Calculated properties

Within DFT-PBE, Ni3Pd3CoMn [P4mm] (+1% uniaxial strain parallel to [001]) is found to have a density of states within about 0.2 eV of the Fermi level of 1.085 states/eV per atom, a spin polarisation near the Fermi level of -64.57 %, a largest spin moment on one atom of 3.588 μB, an energy relative to the unstrained cell of 0.429 meV/atom and a uniaxial stress, positive in tension of 1.216 GPa.

PbSi5C3Ge3 [Cm] was studied in DFT-PBEsol, where its volume equals 16.1 Å³ per atom.

Ca2NH [P-6m2] (under an applied pressure of 6 GPa) was studied in DFT-PBEsol, where its hole mass (harmonic mean over directions) equals 1.325 m_e.

InMn2CuTe4 [I-42m] was studied in DFT-PBE, where its hole mass (harmonic mean over directions) equals 1.698 m_e and its largest spin moment on one atom equals 3.968 μB.

Hg6TiMg [P-6m2] was studied in BLYP, where its density of states within about 0.2 eV of the Fermi level equals 0.686 states/eV per atom.

Within DFT-PBEsol, HfMoCN [P4/mmm] is found to have a density of states within about 0.2 eV of the Fermi level of 0.594 states/eV per atom and a mean Fermi velocity of 5.382 10⁵ m/s.

TaLi5O5 [C2/m] was studied in DFT-PBEsol, where its mean distance from the Ta site to its 6 nearest neighbours equals 1.988 Å.

Within DFT-PBEsol, InCu2ScO4 [C2/m] (-4.5% biaxial strain parallel to (010), zero out-of-plane strain) is found to have a mean distance to the nearest neighbour of 1.844 Å, a shortest distance from In to its first shell of neighbours of 2.103 Å and a longest distance from In to its first shell of neighbours of 2.106 Å.

In the lab, ZrO2 (tetragonal, P42/nmc) shows a refractive index of 2.05 (film, visible region, approximate). In the lab, unstrained ZrO2 (tetragonal, P42/nmc) shows an electronic permittivity of 4.9 (average over directions). Within DFT-PBE, t-ZrO2 (-4.5% biaxial strain parallel to (100), zero out-of-plane strain) is found to have a lowest optical phonon at the zone centre (negative if imaginary) of 146.7 cm⁻¹, a mean electronic relative permittivity of 5.602 and a long-wavelength refractive index (mean over directions) of 2.367.

Within PET-MAD-S 1.6 (machine-learned potential), Ge7C [P3m1] is found to have a shear modulus (Hill average) of 47.35 GPa, a Young's modulus (Hill average) of 117.9 GPa, an elastic constant C11 of 139.6 GPa, an elastic constant C12 of 48.63 GPa, an elastic constant C13 of 35.05 GPa and an elastic constant C33 of 179.2 GPa.

Within DFT-PBE, Zn4CdS5 [I-4m2] is found to have a lattice constant a of 3.906 Å, a lattice constant c of 27.89 Å, a density of 4.171 g/cm³ and a mean distance to the nearest neighbour of 2.383 Å.

GaInS2 [R3m] (lattice parameters set to InGaSe2 values) was studied in DFT (LDA) (remark: without LO-TO splitting), where its top optical phonon equals 299 cm⁻¹.

Within DFT-PBEsol, InSc2BN4 [R-3m] is found to have a lowest optical phonon at the zone centre (negative if imaginary) of -514.5 cm⁻¹, a mean electronic relative permittivity of 10.21 and a long-wavelength refractive index (mean over directions) of 3.195.

BaCaZr2O6 [P4/mmm] (at 2.5 GPa) was studied in DFT-PBE, where its change in volume equals -1.575 %.

Within DFT (LDA), LiSbO2 [Pmma] (biaxial ε_∥ = +2%, (001) plane) (remark: doubtful: it relaxed to a cell whose proportions differ from the given one's by over 8%) is found to have a calculated smallest direct gap of 1.784 eV.

AlGaN2 [C2/m] was studied in SCAN, where its calculated band gap equals 2.68 eV.

Cu2CaSrO4 [P4/mmm] was studied in DFT-PBEsol, where its density of states within about 0.2 eV of the Fermi level equals 0.177 states/eV per atom.

Within DFT-PBE, Sr2PbSnO6 [I4/m] (at 6 GPa) is found to have a volume of 13.9 Å³ per atom.

Within DFT-PBEsol, CdLaLiAs2 [Pmmm] (under an applied pressure of 5 GPa) is found to have a volume of 19.7 Å³ per atom.

VSi3C4 [P3m1] was studied in PET-OMAD-S (machine-learned potential) (remark: without LO-TO splitting), where its top optical phonon equals 884 cm⁻¹.

In the lab, unstrained PtCo (tetragonal, P4/mmm) shows a saturation moment per atom of 1.18 μB. Within revTPSS, PtCo [P-6m2] (lattice parameters set to CoCu values) is found to have a net moment of 1.02 μB per atom.

Within DFT-PBE, SnPbTe2 [Pmm2] is found to have a lowest optical phonon at the zone centre (negative if imaginary) of -25.65 cm⁻¹.

Experiment gives LaGaO3 (Pnma) a band gap of 4.4 eV. Within DFT (LDA), rhombohedral LaGaO3 [R-3c] is found to have a calculated band gap of 3.53 eV.

Experiment gives unstrained CuInO2 (3-layer polytype, R-3m) a highest zone-centre phonon of 678 cm⁻¹ (powder, Raman). Within PET-OMAD-S (machine-learned potential), delafossite CuInO2 [R-3m] (+2.25% biaxial strain in the (0001) plane, other dimensions held) (remark: without LO-TO splitting) is found to have a top optical phonon of 620 cm⁻¹.

Within SevenNet-0 (machine-learned potential), SnTiCu2O6 [R3] is found to have a lowest optical phonon at the zone centre (negative if imaginary) of 68.68 cm⁻¹.

Ge3Ti5C5Sn3 [P3m1] was studied in PET-OMAD-S (machine-learned potential) (remark: doubtful: it includes the strain energy of another functional's geometry), where its energy of formation equals 0.31 eV per atom.

Within RPBE, HfCdO3 [Cm] is found to have a calculated band gap of 2.16 eV.

ReWSn2S8 [Pmm2] was studied in DFT-PBEsol (remark: doubtful: the cells may differ in a second way, such as a distortion that only some of them made, so their differences needn't come from the stated change), where its density of states within about 0.4 eV of the Fermi level equals 0.347 states/eV per atom.

Within DFT-PBEsol, AlSc2YN4 [Fmmm] (remark: doubtful: the gap is so narrow that the bands may be inverted) is found to have a mean electron mass of 0.18 electron masses.

PbTiO3 [R3m] (on the lattice of BaTiO3) was studied in DFT-PBEsol, where its calculated band gap equals 2.36 eV.

Within DFT-r2SCAN, Nb2Ta2CN3 [I4/mmm] (under an applied pressure of 7.5 GPa) is found to have a density of states within about 0.2 eV of the Fermi level of 0.436 states/eV per atom.

Within DFT-r2SCAN, Pb3As2O8 [C2] is found to have a mean electron mass of 1.22 electron masses.